DFT results

In2BrI [Amm2] was studied in DFT (PBE), where its calculated smallest direct gap equals 0.959 eV.

Within DFT (r2SCAN), a (100)-oriented tetragonal HfO2 surface (14.1 Å slab) is found to have a surface energy of 1.3 J/m².

Within DFT (PBEsol), Pd5Pt7Zn2Al2 [#121] is found to have a formation energy of -0.5 eV per atom.

A sheet of CrNbSe4 [Pmn21] (1 layer) was studied in rev-vdW-DF2, where its density of states within about 0.2 eV of the Fermi level equals 0.430 states/eV per atom, its spin polarisation near the Fermi level equals 9.14 % and its largest spin moment on one atom equals 2.466 μB.

The (110) surface of rock-salt InN [Fm-3m] (11.7 Å film) was studied in DFT (PBE), where its density of states within about 0.2 eV of the Fermi level equals 0.184 states/eV per atom.

Within rev-vdW-DF2, a (10-10)-oriented SnGe surface [#164] (11.1 Å slab, dangling bonds saturated with H) is found to have a work function of 4.1 eV.

Within r2SCAN+rVV10, Vac(Ta)^{×} in VTaC2 [#166] (28-atom host supercell, chemical potentials taken from the elemental phases) (remark: doubtful: it includes the strain energy of another functional's geometry) is found to have a formation energy of 4.3 eV.

The (010) surface of Ta2O5 [Cmmm] (12.9 Å film) was studied in DFT (LDA), where its surface energy equals 0.9 J/m².

Within PBE+D3(BJ), Nb2S3Se [P-6m2] is found to have a lattice constant a of 3.333 Å and a lattice constant c of 24.04 Å.

Experiment gives Al0.5Ga1.5O3 (alloy, monoclinic beta, C2/m) a band gap of 5.15 eV (film, XPS energy loss onset). Within DFT (PBE), AlGa3O6 [#8] is found to have a calculated band gap of 2.4 eV.

Experiment gives SnO2 (Pbcn) a band gap of 3.74 eV (film, optical transmission). Within DFT (LDA), alpha-PbO2-type SnO2 [#60] is found to have a calculated smallest direct gap of 1.016 eV.

Within DFT (r2SCAN), Pt6CoNiGe4Si4 [Cm] (remark: doubtful: it includes the strain energy of another functional's geometry) is found to have an energy of mixing from Pt3NiGe2Si2 and Pt3CoGe2Si2 in the Pm structure of -1.430 meV/atom.

a (11-20)-oriented Nb3CN2 surface [#187] (4.5 Å slab) was studied in DFT (PBE), where its density of states within about 0.2 eV of the Fermi level equals 0.853 states/eV per atom.

a (001)-oriented SnGeO4 surface [#13] (7.6 Å slab) was studied in hybrid DFT (HSE06), where its electron affinity equals 6.3 eV.

Ag2MgGeS4 [#40] was studied in PBE0@PBE, where its calculated band gap equals 2.5 eV.

Experimentally, bulk Ge2SSe (alloy, Pnma) has a band gap of 1.38 eV (polarised absorption and photoreflectance). A 2D slab of Ge2SSe [#11] (N = 2 layers) was studied in revPBE, where its calculated band gap equals 1.2 eV.

a (100)-oriented MoSi2-type Zr2Pd surface [#139] (5.0 Å slab) was studied in WC (remark: doubtful: the cell's symmetry or starting geometry may have kept it from a lower structure), where its work function equals 3.7 eV.

Within vdW-DF-cx, ScInN2 [#123] is found to have a mean electron effective mass of 0.12 electron masses.

Within DFT (r2SCAN), AuIn2Sn2 [Fmm2] (remark: doubtful: it includes the strain energy of another functional's geometry) is found to have a formation energy of 0.0 eV per atom.

Within DFT (PBEsol), AuAgAl [#160] is found to have a volume of 17 Å³ per atom.

rutile VO2 [P42/mnm] was studied in DFT (PBEsol), where its density of states within about 0.4 eV of the Fermi level equals 0.536 states/eV per atom, its spin polarisation near the Fermi level equals 71.81 % and its largest spin moment on one atom equals 0.803 μB.

Within rSCAN, V(Al)^{×} (site 1 of 2) in ScGaAl2O6 [#146] (40-atom host supercell, chemical potentials taken from the elemental phases) (remark: doubtful: it includes the strain energy of another functional's geometry) is found to have a formation energy of 12.9 eV.

Within PBE+D3(BJ), a 2D slab of GaS [#187] (number of layers: 1) is found to have an electron affinity of 3.7 eV.

Ta(Ti) (site 2 of 3) in Ti4GeSi7 [#5] (1 of 8 replaced) was studied in DFT (PBE), where its density of states within about 0.4 eV of the Fermi level equals 0.323 states/eV per atom.